We ran r²SCAN on monoclinic Cs₂Y₂S₃O [#6] and found that its mean distance between the Cs site and its first-shell neighbors is 3.367 Å.
We ran r²SCAN on rhombohedral Sn₂SeO₃ [#166] and found that its arithmetic mean of the Voigt and Reuss shear moduli is 47.60 GPa, its VRH-averaged elastic modulus E is 120.1 GPa, its elastic stiffness c11 is 142.0 GPa, its elastic stiffness c12 is 46.70 GPa and its elastic stiffness c13 is 52.43 GPa.
When trigonal ordered Ge₀.₇₅Si₀.₂₅ [#156] (-2.4% [1-100] uniaxial strain) is calculated with GFN1-xTB (tight binding), the V/N is 23.5 A^3/atom.
When rhombohedral ZnSiAsSb [#160] ((0001) plane strained biaxially by +1%, remaining dimensions unchanged) is calculated with GGA-PBE, the mean nearest-neighbour distance is 2.540 Å, the minimum first-shell distance around As is 2.513 Å and the maximum first-shell As–neighbour separation r_max is 2.583 Å.
We ran GGA-PBEsol on tetragonal Ba₂ZrPbO₆ [#87] and found that its formation enthalpy is -2.59 eV atom⁻¹.
We ran SevenNet-l3i5 (machine-learned potential) on PX-phase PbTiO₃ and found that its V/N is 15.4 A^3/atom. In experiments on it, the volume is 14.65 Å³/atom (293 K, diffraction).
When rhombohedral Sc₂YInO₆ [#146] (biaxially strained by +1.5% in the (0001) plane) is calculated with GGA-PBEsol, the electron effective mass m* is 0.50 m₀.
We ran LDA+U on monoclinic MnHgSe₂ [#8] (+3% [001] uniaxial strain) and found that its highest spin moment of any atom is 4.469 Bohr magnetons.